compound  symmetry  system  theory  result  experiment
tetragonal actinium palladium germanide AcPdGe₃  I4mm  -  PBEsol  volume 20.6 Å³/atom  -
tetragonal Ti₅C₄H  I4/m  spin-orbit: if heavy  anisotropic Eliashberg theory in r2SCAN  superconducting temperature by anisotropic Eliashberg theory in r2SCAN, with any correction for spin-orbit coupling 1.5 K  -
hexagonal strontium tantalum oxide SrTa₄O₁₁  P6₃22  -  r2SCAN  volume 13.1 Å³/atom  volume = 13.05 Å³/atom (295 K, diffraction)
HgPb  P63/mmc  -  r2SCAN  shear modulus 4 GPa; Young's modulus 12 GPa  -
monoclinic lead tin selenide PbSn₃Se₄  P2₁/m  temperature: 900, bands: hse06, doping: 19  Boltzmann transport in two models of scattering (r2SCAN's bands fitted to HSE06's, with spin-orbit coupling)  two-signed Seebeck coefficient at 900 K 0.0 μV/K  -
orthorhombic strontium gallium silicide SrGa₂Si₄  Cmc2₁  no spin  r2SCAN  density 3.89 g/cm³; cohesive energy 3.97 eV/atom; states at Fermi level 0.03 per eV per atom  -
monoclinic beryllium cobalt nitride BeCo₂N₂  Pm  -  r2SCAN  bulk modulus 172 GPa  -
orthorhombic Al₂SiCN₂  Cmc2₁  -  r2SCAN  volume 10.4 Å³/atom  -